Calculated properties

r²SCAN run on PaSi2 (#141), spin-unpolarized finished: atomic volume = 18.5 Å³/atom
r²SCAN+rVV10 run on ordered FeSe0.5S1.5 (#6) finished: heat of formation = -0.49 eV/atom
r²SCAN run on Sr2Co2O5 (#4) finished: largest site-resolved magnetic moment = 2.65 μ_B, magnetization = 0.00 T [experimental value: SrCoO2.5 (Ima2): ordered moment 3.12 μB (for Co, give or take 0.13, the larger of two, on the octahedral site, at 10 K, by neutron diffraction, on a powder)]
r²SCAN run on SrTl3 (#221) finished: crystal density = 9.61 g cm⁻³, E_hull (compound itself excluded from the hull) = 30 meV per atom, cohesive energy = 2.32 eV/atom, N(E_F) = 0.55 per eV per atom
HSE06 run on NaCuS (#67) finished: magnetic moment = 0.00 μ_B/atom
r²SCAN+rVV10 run on cesium sulfate (#186) finished: magnetic moment = 0.00 μ_B/atom
r²SCAN run on Mg2PtSi (#225) finished: heat of formation = -0.35 eV/atom
PBEsol run on Li10Sm2Zn3 (#139) finished: ΔE(f → empty bands) in the Hubbard-I limit = 4.8 eV
r²SCAN+U run on huntite-type gadolinium iron borate finished: heat of formation = -2.49 eV/atom
r²SCAN run on CaFe2Co2B4 (P-4) finished: heat of formation = -0.29 eV/atom
r²SCAN run on lithium iron hydroxyphosphate (#2) finished: largest site-resolved magnetic moment = 3.99 μ_B, magnetization = 0.00 T, energy gain of the FM state over the most stable alternative spin configuration = -78 meV per magnetic atom
r²SCAN run on K2RuTaO6 (#225) finished: crystal density = 6.22 g cm⁻³
r²SCAN run on UPdAsH (#156) finished: heat of formation = -0.73 eV/atom
PBE run on BaZn2Sn2 (P4/nmm) finished: magnetic moment = 0.00 μ_B/atom
r²SCAN run on Cs2ZnCo2S4 (#134) finished: atomic volume = 24.8 Å³/atom
r²SCAN run on cubic zinc hexafluorozirconate finished: crystal density = 3.44 g cm⁻³, E_hull (compound itself excluded from the hull) = 19 meV per atom, cohesive energy = 5.04 eV/atom
r²SCAN run on Cs2KAgF6 (#225) finished: calculated electronic band gap = 1.54 eV
r²SCAN run on WRu2B (#63) finished: crystal density = 13.64 g cm⁻³, E_hull (compound itself excluded from the hull) = 8 meV per atom, cohesive energy = 6.89 eV/atom, N(E_F) = 0.79 per eV per atom
PBEsol run on HfIrGe (#189) finished: crystal density = 15.20 g cm⁻³, N(E_F) = 0.62 per eV per atom
PBEsol run on WO2Cl2 (Fmm2) finished: heat of formation = -1.67 eV/atom [experimental value: WO2Cl2 (phase not stated): formation enthalpy -791 kJ/mol (single crystal)]
r²SCAN run on CaSnF6 (R-3) finished: atomic volume = 17.2 Å³/atom
HSE06 run on olivine sodium manganese phosphate finished: atomic volume = 11.9 Å³/atom [experimental value: volume 11.46 Å³/atom (diffraction)]
r²SCAN+U+rVV10 run on RbBaMoSCl4 (#12) finished: largest site-resolved magnetic moment = 2.01 μ_B, magnetization = 0.00 T, energy gain of the FM state over the most stable alternative spin configuration = -113.6 meV per magnetic atom
PBE run on Ce2B7C (#26) finished: crystal density = 6.03 g cm⁻³, E_hull (compound itself excluded from the hull) = 23 meV per atom, cohesive energy = 6.59 eV/atom, N(E_F) = 0.76 per eV per atom
G₀W₀@HSE06 run on cubic CsFeO2 finished: G0W0/HSE06 lowest spin-allowed direct bandgap = 6.01 eV, spin splitting of the conduction band edge (HSE06+G0W0) = 0.00 eV, E_g (G0W0/HSE06) = 5.66 eV, valence band edge spin splitting (HSE06+G0W0) = 0.00 eV
r²SCAN run on ScMnNi2Sb2 (#122) finished: largest site-resolved magnetic moment = 4.01 μ_B, magnetization = 0.44 T, unsigned degree of spin polarisation at E_F = 59 %, energy gain of the FM state over the most stable alternative spin configuration = 57.9 meV per magnetic atom
PBE run on BaNiBN (#129) finished: heat of formation = -0.58 eV/atom
r²SCAN run on NaCuVF6 (#7) finished: atomic volume = 13.0 Å³/atom
PBE run on TlCuS2 (#33) finished: heat of formation = -0.22 eV/atom [experimental value: TlCuS2 (phase not stated): formation enthalpy -98.6 kJ/mol (298 K, EMF)]
vdW-DF3-opt2 run on HoPd4Au3 (#139) (remark: 4f moments left out) finished: magnetic moment = 0.00 μ_B/atom
a test of r²SCAN+U's magnetic order (no splitting calculated) run on lithium nickel oxide (#12) finished: mean AM spin splitting at the HSE06 level = 0.000 eV
r²SCAN run on ScMnH4 (P4/mmm), no spin finished: heat of formation = -0.25 eV/atom